Calculated properties

Calculations on Ti3Co2Sn3 [P-62m] with r2SCAN (remark: metallic, and in good metals electrons carry most of the heat) yield a bulk-to-shear modulus ratio of 1.76, a vl of 5.24 km/s, a transverse sound velocity of 2.98 km/s, a Debye velocity of 3.31 km/s, a Debye temperature θD of 384 K and a theoretical minimum κL of 0.95 W m-1 K-1. With r2SCAN, we obtain for orthorhombic B2 Cr1 Mn1 [Amm2, No. 38] (remark: metallic, and in good metals electrons carry most of the heat) a bulk-to-shear modulus ratio of 1.21, a vl of 9.24 km/s, a transverse sound velocity of 5.80 km/s, a Debye velocity of 6.38 km/s, a Debye temperature θD of 936 K and a theoretical minimum κL of 2.8 W m-1 K-1. Calculations on tetragonal As1 Cu8 [I4/mmm, No. 139] with r2SCAN (remark: metallic, and in good metals electrons carry most of the heat) yield a bulk-to-shear modulus ratio of 3.31, a vl of 4.85 km/s, a transverse sound velocity of 2.25 km/s, a Debye velocity of 2.53 km/s, a Debye temperature θD of 330 K and a theoretical minimum κL of 0.99 W m-1 K-1. With r2SCAN, we obtain for MnFeN2 [R3m] (remark: metallic, and in good metals electrons carry most of the heat) a bulk-to-shear modulus ratio of 2.85, a vl of 6.59 km/s, a transverse sound velocity of 3.23 km/s, a Debye velocity of 3.62 km/s, a Debye temperature θD of 488 K and a theoretical minimum κL of 1.5 W m-1 K-1. Calculations on M-YTaO4 [C2/c, No. 15] with r2SCAN yield a bulk-to-shear modulus ratio of 2.12, a vl of 5.94 km/s, a transverse sound velocity of 3.19 km/s, a Debye velocity of 3.57 km/s, a Debye temperature θD of 461 K and a theoretical minimum κL of 1.3 W m-1 K-1. Experiment gives it a mean speed of sound of 2.948 km/s (polycrystal, ultrasonic pulse echo). With r2SCAN, we obtain for orthorhombic Au2 Ba1 Mg10 [Fmmm, No. 69] (remark: metallic, and in good metals electrons carry most of the heat) a bulk-to-shear modulus ratio of 2.48, a vl of 3.93 km/s, a transverse sound velocity of 2.01 km/s, a Debye velocity of 2.25 km/s, a Debye temperature θD of 235 K and a theoretical minimum κL of 0.54 W m-1 K-1. With r2SCAN, we obtain for cubic Ga12 Ni1 Sc4 [Im-3m, No. 229] (remark: metallic, and in good metals electrons carry most of the heat) a bulk-to-shear modulus ratio of 1.65, a vl of 5.16 km/s, a transverse sound velocity of 2.99 km/s, a Debye velocity of 3.32 km/s, a Debye temperature θD of 388 K and a theoretical minimum κL of 0.96 W m-1 K-1. With r²SCAN+rVV10, we obtain for (ClF2)(AsF6) [C2/c] a bulk-to-shear modulus ratio of 2.18, a vl of 2.72 km/s, a transverse sound velocity of 1.45 km/s, a Debye velocity of 1.62 km/s, a Debye temperature θD of 201 K and a theoretical minimum κL of 0.54 W m-1 K-1.